Calculated properties

Within DFT-r2SCAN, Mg3Sc10N12 [R3] is found to have a bulk modulus B_0 of 174 GPa.
Pd2Ir3Te9 [Cmcm] was studied in DFT-r2SCAN, where its mean atomic volume equals 24.7 Å³/atom.
TlNa9Cl10 [No. 65] was studied in r2SCAN+rVV10, where its magnetic moment per atom equals 0.00 μB/atom.
Within DFT-r2SCAN, ZrGeSi [No. 43] is found to have a formation energy per atom of -0.52 eV/atom.
Ca2AsN3 [No. 36] was studied in DFT-r2SCAN, where its magnetic moment per atom equals 0.00 μB/atom.
Within BEEF-vdW, Li3Ca3RhPd2 [P-62m] is found to have a volumetric mass density of 3.97 g/cm3 and a Fermi-level density of states of 0.41 per eV per atom.
Within DFT-HSE06, MgZn3Te4 [I-42m] is found to have a computed direct band gap of 2.45 eV and a computed band gap with SOC of 2.15 eV. In the lab, MgZn3Te4 (alloy, F-43m) shows a band gap of 2.4 eV (UV-vis-NIR transmittance).
Within r2SCAN+rVV10, CdPbI4 [No. 62] is found to have a mean atomic volume of 42.2 Å³/atom.
Within DFT-r2SCAN, SnTi2Sb3 [No. 42] is found to have a magnetic moment per atom of 0.00 μB/atom.
ScGeTe [No. 129] was studied in DFT-r2SCAN, where its formation energy per atom equals -0.86 eV/atom.
OsY3 [No. 62] was studied in DFT-r2SCAN, where its volumetric mass density equals 7.05 g/cm3, its ΔE vs. competing phases equals -19 meV/atom, its atomisation energy per atom equals 5.35 eV/atom and its Fermi-level density of states equals 0.66 per eV per atom.
Within DFT-r2SCAN, Ti3Sc2O9 [No. 15] is found to have a magnetic moment per atom of 0.00 μB/atom.
Li2NiO3 [C2/m] was studied in r2SCAN+U, where its computed direct band gap equals 1.93 eV.
Within DFT-r2SCAN, Cu4Ca3SrN4 [No. 111] is found to have a computed band-gap energy of 0.33 eV.
Within DFT-r2SCAN, Pt4Co [No. 139] is found to have an elongation of the equilibrium crystal shape of 1, a Wulff shape flatness of 1.06, a weighted surface energy of the Wulff shape of 1.79 J/m2, a 5 nm particle formation energy of 0.128 eV/atom and a sphericity of the equilibrium crystal shape of 0.93.
Within DFT-r2SCAN, the (100) surface of CsCl-type IrGa [Pm-3m] is found to have a specific surface energy of 1.42 J/m2.